{"compound": "Sr2FeTeO6", "space_group": "Fm-3m, #225", "method": "PBEsol", "remark": "doubtful", "near-Fermi-level density of states (DOS, window half-width ≈ 0.2 eV) [states/eV per atom]": 0.294, "spin polarisation in the vicinity of the Fermi level [%]": -91.94}
{"compound": "ordered PtS0.5Se1.5", "space_group": "Pm, #6", "method": "GFN1-xTB (tight binding)", "remark": "doubtful: it relaxed to a cell whose proportions differ from the given one's by over 8%", "near-Fermi-level density of states (DOS, window half-width ≈ 0.4 eV) [states/eV per atom]": 0.148}
{"compound": "Li3Ag", "space_group": "Fm-3m, #225", "system": "(001) plane strained biaxially by +0.8%", "method": "PBE+D3(BJ)", "near-Fermi-level density of states (DOS, window half-width ≈ 0.2 eV) [states/eV per atom]": 0.367, "mean carrier speed at the Fermi energy [10⁵ m/s]": 7.501, "energy relative to the unstrained structure [meV/atom]": 0.116, "⟨σ∥⟩ (tension positive) [GPa]": 0.095}
{"compound": "trigonal LiNbO3", "system": "R3c before relaxation", "experiment": "optical gap 3.81 eV (optical absorption)", "method": "HSE06@PBE", "calculated bandgap energy [eV]": 5.45}
{"compound": "VSnS4", "space_group": "Cmmm, #65", "system": "at p = 1.5 GPa", "method": "PBEsol", "cell volume per atom [Å³ per atom]": 19.8}
{"compound": "ZnV2O6", "space_group": "C2/m", "experiment": "ZnV2O6 (C2): volume 11.07 Å³/atom (diffraction)", "method": "PBE", "remark": "doubtful: this method may have relaxed the cell to another structure than the given one", "cell volume per atom [Å³ per atom]": 13.5}
{"compound": "KYF2I2", "space_group": "R3m, #160", "method": "PBE+D3(BJ)", "bulk modulus K [GPa]": 23}
{"compound": "LiCoNbO4", "space_group": "P4_322, #95", "method": "LDA", "remark": "doubtful: it includes the strain energy of another functional's geometry", "formation enthalpy [eV atom⁻¹]": -2.25}